Simulation summary

With LDA, we obtain for the (100) orthorhombic zirconium cobalt hydride surface (Cmcm) (5.3 Å thick film) an electronic DOS in a window of about ±0.2 eV centered on the Fermi energy of 0.505 states/eV per atom, a spin polarization near the Fermi level of -24.47 % and a largest atomic spin magnetic moment of 0.733 μ_B.

Calculations on a neutral Pd vacancy defect in tetragonal IrPdGe (P4/nmm) (24-atom simulation cell) with RPBE (remark: doubtful: the average over energy may be far from the value at the Fermi level itself, and can even change the other way) yield an electronic DOS in a window of about ±0.4 eV centered on the Fermi energy of 0.663 states/eV per atom.

Calculations on trigonal ordered SnSi1.5Ge0.5C2 (P3m1) with PBE yield an electronic DOS in a window of about ±0.4 eV centered on the Fermi energy of 0.100 states/eV per atom.

With PET-OMAD-S+D3(BJ) (machine-learned potential), we obtain for a sheet of In2Ga4Se3S3 (Cm) (1 layer) an enthalpy of formation of -0.5 eV atom⁻¹.

With PBE, we obtain for Cl at the S position in rhombohedral sodium bismuth sulfide (R-3m) (1-in-14 replacement) a computed widest gap in the density of states around EF of 1.406 eV and a computed energy of the lowest unoccupied state relative to the highest occupied state of 0.000 eV. When NaBiS2 (alloy, Fm-3m) is measured, the band gap is 1.4 eV (nanostructure, optical absorption).

With PET-OMat-S (machine-learned potential), we obtain for cubic Na3Au (Fm-3m) a bulk modulus K of 19 GPa.

Calculations on the (11-20) hexagonal Fe2AsI surface (P-6m2) (3.7 Å thick film) with PBEsol yield a surface energy per unit area of 0.4 J m-2.

With SevenNet-l3i5+D3(BJ) (machine-learned potential), we obtain for a sheet of 3R-MoSSe (R3m) (1 layer) a cleaving energy of 0.5 J m-2.

With HSE06, we obtain for C at the N position in γ-germanium nitride (1-in-16 replacement) a computed widest gap in the density of states around EF of 1.624 eV, a computed energy of the lowest unoccupied state relative to the highest occupied state of 0.000 eV, a total spin magnetic moment of the cell of 1 μ_B and a largest atomic spin magnetic moment of 0.304 μ_B.

Calculations on In at the Ba position in cubic perovskite barium stannate (1-in-8 replacement) with PBEsol yield a unit-cell edge length a of 4.143 Å, an average distance from the dopant site to its 12 nearest neighbors of 2.884 Å and a volumetric strain based on volume per atom of 0.587 %.

With PBE, we obtain for a neutral Na vacancy in Na2LiF3 (P-3m1) (24-atom cell) an average outward relaxation of the first-neighbor shell around the defect of 0.111 Å and a maximum atomic displacement in the host lattice of 0.155 Å.

With PBE, we obtain for MgCdSnGeO6 (R3) a directionally averaged hole effective mass (harmonic mean) of 2.374 m0.